Relaxed structures from a DFT study of Ir on In's site in In2O3 (Ia-3); S6-symmetric In site

They can include metastable forms, forms that only their symmetry keeps from distorting, and reference structures, such as a clean host or a free molecule. Many lattices were held, and may come from another functional.

A supercell with the defect (31 In, 1 Ir and 48 O atoms, charge +1, net moment 1 μB), relaxed in r2SCAN:
80
Lattice="0 0 -10.1756 0 10.1756 0 10.1756 0 0" pbc="T T T"
In 2.536 2.883 -10.154
In 2.543 7.974 -10.172
O 8.879 8.884 -9.3
O 3.674 1.347 -9.22
O 6.522 3.744 -9.202
O 1.433 6.431 -9.198
O 9.31 1.335 -8.931
O 6.472 0.969 -8.751
O 0.956 3.663 -8.826
O 8.826 6.108 -8.76
O 6.061 6.531 -8.841
O 4.089 8.76 -8.825
O 1.299 9.262 -8.831
O 3.741 4.115 -8.745
In 5.097 2.552 -7.971
In 0.027 7.631 -7.978
In 2.88 0.013 -7.642
In 2.208 5.088 -7.618
In 7.291 5.103 -7.634
In 7.98 10.158 -7.631
In 0.024 2.533 -7.293
In 5.073 7.629 -7.288
O 1.348 0.958 -6.5
O 8.844 4.115 -6.539
O 3.743 6.063 -6.507
O 9.197 8.754 -6.459
O 6.426 9.199 -6.522
O 4.119 1.426 -6.44
O 6.065 3.667 -6.435
O 0.977 6.524 -6.42
O 8.76 1.35 -6.117
O 1.43 3.738 -6.055
O 6.51 6.432 -6.063
O 3.64 8.84 -6.056
In 0 0 -5.088
In 5.088 0 -5.088
In 2.558 2.205 -5.084
In 7.631 2.887 -5.108
In 0 5.088 -5.088
In 5.088 5.088 -5.088
In 2.545 7.289 -5.068
In 7.618 7.971 -5.092
O 6.536 1.336 -4.119
O 3.666 3.744 -4.112
O 8.746 6.438 -4.12
O 1.416 8.826 -4.059
O 9.199 3.652 -3.756
O 3.75 0.977 -3.653
O 0.979 1.422 -3.716
O 6.433 4.113 -3.668
O 4.111 6.509 -3.741
O 6.057 8.75 -3.735
O 8.828 9.219 -3.675
O 1.332 6.061 -3.637
In 5.103 2.547 -2.888
In 10.152 7.643 -2.882
In 7.968 5.088 -2.558
In 2.196 0.018 -2.544
In 2.884 5.073 -2.541
In 7.296 10.162 -2.533
In 10.149 2.545 -2.198
In 5.079 7.624 -2.204
O 6.087 1.416 -1.35
O 1.35 4.068 -1.415
O 6.435 6.061 -1.431
O 3.704 9.207 -1.424
O 8.876 0.914 -1.345
O 4.114 3.645 -1.334
O 9.22 6.513 -1.349
O 0.865 8.841 -1.244
O 8.742 3.745 -0.978
O 3.653 6.432 -0.973
O 6.501 8.828 -0.955
O 1.297 1.292 -0.875
Ir 0 0 0
In 5.088 0 0
In 7.633 2.201 -0.004
In 0 5.088 0
In 5.088 5.088 0
In 7.639 7.292 -0.021

A supercell with the defect (63 In, 1 Ir and 96 O atoms, charge +1, net moment 1 μB), relaxed in r2SCAN:
160
Lattice="-10.1756 -10.1756 0 -10.1756 0 -10.1756 0 -10.1756 -10.1756" pbc="T T T"
O -11.468 -11.47 -19.474
O -14.282 -13.823 -19.015
O -16.615 -16.234 -18.921
In -13.062 -15.254 -17.811
In -12.369 -10.197 -17.808
In -15.272 -12.725 -17.463
In -10.152 -7.643 -17.47
O -16.612 -14.289 -16.687
O -13.921 -11.154 -16.697
O -8.833 -9.217 -16.696
O -16.239 -18.924 -16.615
O -14.292 -16.687 -16.611
O -11.156 -11.604 -16.643
O -11.596 -8.829 -16.294
O -18.92 -16.611 -16.236
O -13.843 -13.921 -16.236
In -12.725 -17.462 -15.271
In -15.268 -15.267 -15.266
In -17.812 -13.061 -15.251
In -12.728 -12.382 -15.265
In -10.175 -10.18 -15.27
In -7.627 -7.977 -15.261
O -13.826 -19.012 -14.283
O -16.69 -16.61 -14.29
O -11.601 -13.917 -14.297
O -8.754 -11.523 -14.296
O -13.827 -8.834 -14.304
O -11.154 -16.693 -13.923
O -16.24 -13.84 -13.919
O -14.298 -11.6 -13.919
O -11.524 -11.145 -13.858
O -9.208 -8.754 -13.927
O -11.144 -6.52 -13.927
O -13.922 -16.235 -13.841
O -19.017 -14.281 -13.822
O -8.834 -14.302 -13.828
O -6.428 -9.207 -13.836
In -15.257 -17.81 -13.063
In -10.175 -12.72 -13.064
In -17.465 -15.269 -12.721
In -12.386 -15.256 -12.728
In -13.063 -10.175 -12.723
In -7.973 -10.18 -12.72
In -2.879 -10.189 -12.706
In -12.373 -5.095 -12.725
In -10.206 -17.803 -12.371
In -15.271 -12.722 -12.381
In -5.089 -12.725 -12.375
In -10.172 -7.635 -12.377
O -8.829 -16.279 -11.594
O -13.924 -14.289 -11.602
O -16.656 -11.142 -11.603
O -6.424 -11.149 -11.599
O -11.52 -9.206 -11.604
O -8.828 -6.062 -11.599
O -11.476 -19.435 -11.518
O -11.151 -13.84 -11.524
O -9.203 -11.603 -11.521
O -14.293 -8.752 -11.524
O -4.09 -8.757 -11.522
O -6.05 -6.518 -11.518
O -11.127 -3.66 -11.521
O -19.486 -11.509 -11.421
O -11.613 -16.611 -11.154
O -16.696 -13.913 -11.151
O -6.516 -13.926 -11.145
O -13.862 -11.52 -11.149
O -3.649 -11.522 -11.129
O -8.744 -8.834 -11.146
O -11.598 -6.428 -11.146
In -7.646 -17.464 -10.155
In -10.183 -15.259 -10.179
In -12.727 -13.059 -10.176
In -17.808 -12.375 -10.173
In -7.632 -12.377 -10.174
In -15.269 -10.171 -10.179
In -10.176 -10.176 -10.176
In -5.082 -10.181 -10.172
In -12.719 -7.974 -10.177
In -2.543 -7.976 -10.178
In -7.624 -7.292 -10.175
In -10.168 -5.092 -10.172
In -5.088 -5.088 -10.176
In -12.705 -2.887 -10.196
O -8.754 -13.924 -9.205
O -11.607 -11.518 -9.205
O -16.702 -8.829 -9.222
O -6.489 -8.832 -9.203
O -13.836 -6.425 -9.207
O -3.655 -6.438 -9.2
O -8.738 -3.741 -9.198
O -0.866 -8.842 -8.93
O -9.224 -16.691 -8.83
O -11.524 -14.289 -8.753
O -14.301 -13.834 -8.833
O -16.262 -11.594 -8.83
O -6.058 -11.599 -8.827
O -13.928 -9.203 -8.752
O -11.148 -8.749 -8.831
O -9.2 -6.511 -8.828
O -11.522 -4.072 -8.757
O -8.875 -0.916 -8.833
O -8.831 -11.145 -8.747
O -3.695 -9.209 -8.749
O -6.427 -6.062 -8.75
In -10.18 -12.717 -7.974
In -15.263 -7.626 -7.976
In -5.08 -7.629 -7.97
In -10.145 -2.548 -7.98
In -7.978 -15.256 -7.626
In -17.472 -10.162 -7.646
In -12.378 -10.172 -7.631
In -7.288 -10.176 -7.628
In -7.965 -5.096 -7.623
In -2.886 -5.082 -7.63
In -10.176 -7.631 -7.287
In -5.094 -2.541 -7.288
O -13.923 -11.145 -6.515
O -8.827 -9.206 -6.494
O -1.334 -6.07 -6.529
O -11.518 -6.049 -6.524
O -6.429 -4.117 -6.511
O -9.207 -13.831 -6.424
O -11.144 -11.597 -6.424
O -6.054 -8.751 -6.433
O -4.112 -6.511 -6.432
O -9.197 -3.658 -6.428
O -11.597 -8.828 -6.055
O -8.751 -6.434 -6.054
O -3.661 -3.741 -6.062
O -6.525 -1.339 -6.068
O -6.525 -11.517 -6.047
In -12.724 -12.374 -5.091
In -10.176 -10.171 -5.082
In -5.088 -10.176 -5.088
In -7.623 -7.969 -5.087
In -2.539 -7.29 -5.101
In -10.176 -5.088 -5.088
In -5.083 -5.085 -5.085
In 0 -5.088 -5.088
In -7.626 -2.889 -5.08
In -5.088 0 -5.088
O -8.755 -11.522 -4.057
O -6.509 -6.431 -4.115
O -1.431 -3.741 -4.115
O -11.519 -11.134 -3.656
O -6.43 -9.198 -3.654
O -9.195 -8.748 -3.708
O -3.739 -6.062 -3.665
O -6.06 -3.664 -3.74
O -4.113 -1.427 -3.736
In -10.199 -12.708 -2.881
In -5.079 -7.626 -2.888
In -7.983 -10.154 -2.544
In -7.289 -5.098 -2.54
O -3.736 -4.117 -1.43
O -6.069 -6.528 -1.336
O -8.884 -8.881 -0.877
In -5.088 -5.088 0
Ir 0 0 0

A supercell with the defect (31 In, 1 Ir and 48 O atoms, charge +1, net moment 1 μB), relaxed in HSE06:
80
Lattice="0 0 -10.1514 0 10.1514 0 10.1514 0 0" pbc="T T T"
In 2.531 2.879 -10.128
In 2.536 7.96 -10.147
O 8.86 8.867 -9.283
O 3.668 1.346 -9.196
O 6.507 3.733 -9.179
O 1.427 6.421 -9.175
O 9.292 1.328 -8.911
O 0.956 3.659 -8.803
O 6.048 6.514 -8.82
O 4.076 8.741 -8.803
O 1.293 9.245 -8.813
O 6.459 0.967 -8.732
O 3.731 4.105 -8.724
O 8.803 6.096 -8.742
In 5.086 2.546 -7.953
In 0.025 7.614 -7.963
In 2.874 0.015 -7.623
In 2.201 5.078 -7.6
In 7.273 5.091 -7.616
In 7.964 10.136 -7.613
In 0.026 2.528 -7.274
In 5.061 7.611 -7.27
O 1.347 0.957 -6.481
O 8.822 4.104 -6.521
O 3.734 6.05 -6.491
O 6.413 9.175 -6.507
O 4.108 1.422 -6.425
O 6.052 3.659 -6.42
O 0.976 6.509 -6.407
O 9.174 8.735 -6.447
O 8.742 1.349 -6.105
O 6.493 6.417 -6.051
O 1.426 3.729 -6.042
O 3.633 8.818 -6.043
In 0 0 -5.076
In 5.076 0 -5.076
In 2.552 2.199 -5.07
In 7.613 2.881 -5.095
In 0 5.076 -5.076
In 5.076 5.076 -5.076
In 2.539 7.27 -5.056
In 7.6 7.952 -5.081
O 6.519 1.333 -4.108
O 3.658 3.734 -4.1
O 8.725 6.422 -4.109
O 1.41 8.803 -4.047
O 0.977 1.416 -3.704
O 9.175 3.643 -3.744
O 6.418 4.101 -3.66
O 4.099 6.492 -3.731
O 6.043 8.729 -3.726
O 8.805 9.194 -3.67
O 3.739 0.976 -3.645
O 1.33 6.048 -3.63
In 5.09 2.54 -2.882
In 10.126 7.623 -2.877
In 7.95 5.074 -2.552
In 2.188 0.015 -2.538
In 2.878 5.061 -2.535
In 7.277 10.136 -2.528
In 10.127 2.537 -2.189
In 5.066 7.605 -2.198
O 1.348 4.055 -1.409
O 6.42 6.047 -1.427
O 3.692 9.184 -1.42
O 8.859 0.906 -1.338
O 6.076 1.41 -1.348
O 4.103 3.637 -1.332
O 9.196 6.492 -1.348
O 0.86 8.824 -1.24
O 8.724 3.731 -0.976
O 3.644 6.419 -0.972
O 6.483 8.805 -0.955
O 1.292 1.285 -0.869
Ir 0 0 0
In 5.076 0 0
In 7.615 2.191 -0.004
In 0 5.076 0
In 5.076 5.076 0
In 7.621 7.273 -0.023

A supercell with the defect (31 In, 1 Ir and 48 O atoms, charge +1, net moment 1 μB), relaxed in PBEsol:
80
Lattice="0 0 -10.1698 0 10.1698 0 10.1698 0 0" pbc="T T T"
In 2.539 7.972 -10.168
In 2.534 2.882 -10.149
O 8.885 8.882 -9.301
O 3.675 1.347 -9.214
O 6.516 3.74 -9.195
O 1.433 6.424 -9.19
O 9.314 1.327 -8.934
O 0.956 3.661 -8.822
O 8.82 6.107 -8.757
O 6.059 6.526 -8.836
O 4.083 8.756 -8.821
O 1.291 9.266 -8.84
O 6.469 0.967 -8.745
O 3.738 4.11 -8.741
In 5.094 2.55 -7.968
In 0.029 7.627 -7.976
In 2.877 0.013 -7.64
In 2.205 5.084 -7.613
In 7.286 5.101 -7.63
In 7.977 10.15 -7.628
In 0.024 2.53 -7.289
In 5.069 7.624 -7.282
O 1.348 0.957 -6.495
O 8.839 4.11 -6.534
O 3.741 6.06 -6.501
O 9.19 8.75 -6.455
O 6.422 9.192 -6.516
O 4.115 1.423 -6.438
O 6.062 3.667 -6.431
O 0.978 6.519 -6.416
O 8.756 1.349 -6.117
O 1.428 3.735 -6.053
O 6.504 6.429 -6.061
O 3.638 8.835 -6.056
In 0 0 -5.085
In 5.085 0 -5.085
In 2.557 2.202 -5.081
In 7.626 2.887 -5.105
In 0 5.085 -5.085
In 5.085 5.085 -5.085
In 2.543 7.283 -5.064
In 7.613 7.968 -5.088
O 6.531 1.335 -4.114
O 3.666 3.741 -4.108
O 8.742 6.435 -4.117
O 1.414 8.821 -4.053
O 9.192 3.651 -3.754
O 3.748 0.978 -3.653
O 0.98 1.42 -3.715
O 6.429 4.11 -3.668
O 4.107 6.503 -3.738
O 6.055 8.746 -3.732
O 8.822 9.213 -3.675
O 1.331 6.06 -3.636
In 5.101 2.545 -2.888
In 10.146 7.64 -2.881
In 7.965 5.086 -2.557
In 2.193 0.02 -2.542
In 2.884 5.069 -2.54
In 7.293 10.157 -2.529
In 10.141 2.542 -2.193
In 5.076 7.619 -2.202
O 1.35 4.063 -1.413
O 6.432 6.059 -1.429
O 3.701 9.203 -1.424
O 8.879 0.904 -1.33
O 6.087 1.414 -1.349
O 4.111 3.644 -1.334
O 9.214 6.509 -1.348
O 0.856 8.843 -1.236
O 8.737 3.746 -0.979
O 3.654 6.43 -0.975
O 6.495 8.823 -0.956
O 1.285 1.287 -0.869
Ir 0 0 0
In 5.085 0 0
In 7.631 2.198 -0.002
In 0 5.085 0
In 5.085 5.085 0
In 7.636 7.288 -0.021
